K2PtCl6-type (NH4)2ReBr6: calculated and measured properties

Volume. Calculations give 16.2 Å³/atom with r2SCAN+rVV10. Experiment gives 16.50 Å³/atom (diffraction).